| Formula | Symmetry | System | Functional | Calculated lowest direct bandgap [eV] | measured |
|---|---|---|---|---|---|
| trigonal Zr2N2Se | No. 164 | - | AM05 | 1.473 | - |
| ZnIn4P4S | R3m | - | DFT-PBEsol | 0.512 | - |
| tetragonal CuAlSe2 | No. 84 | +0.75% biaxial strain in the (001) plane | DFT (r2SCAN) | 3.156 | unstrained CuAlSe2 (I-42d): band gap 2.6 eV |
| trigonal HfO2 | No. 164 | - | DD-r2SCANH | 7.786 | HfO2 (monoclinic, P21/c): smallest direct gap 5.61 eV (powder, 300 K, diffuse reflectance) |
| hexagonal Sr3BPO3 | No. 194 | - | hybrid DFT (HSE06) | 3.177 | - |
| orthorhombic InGaO3 | No. 36 | +0.75% uniaxial strain along [100] | RS-DDH | 4.099 | unstrained InGaO3 (β-Ga2O3 type, C2/m): band gap 3.3 eV (approximate) |
| monoclinic La2Al2TeSe3 | No. 6 | - | TPSSh | 1.015 | - |
| tetragonal NaClF | No. 139 | - | DD-r2SCANH | 6.091 | - |
| orthorhombic GaAlBP3 | No. 20 | on the lattice of GaAlBAs3 | optB88-vdW | 1.464 | - |
| tetragonal MgBeGe2P4 | No. 82 | - | SCAN0 | 2.794 | - |
| orthorhombic Al3NPAs | No. 44 | - | PBEsol0 | 1.856 | - |
| tetragonal Ba2Ag2SeTeF2 | No. 99 | +1.5% biaxial strain in the (100) plane | DD-RSH-CAM | 2.706 | - |
| tetragonal Sr2GeO4 | No. 139 | - | hybrid DFT (HSE06) | 5.020 | - |
| monoclinic ordered Sn0.75Si0.25O2 | No. 12 | - | HSE03+SOC | 3.000 | - |
| cubic Tl3VSe4 | No. 217 | +4.5% biaxial strain in the (111) plane | hybrid DFT (HSE06) | 2.234 | - |
| Li4BaSb2 | R-3m | on the lattice of Li4BaAs2 | r2SCANh | 1.602 | - |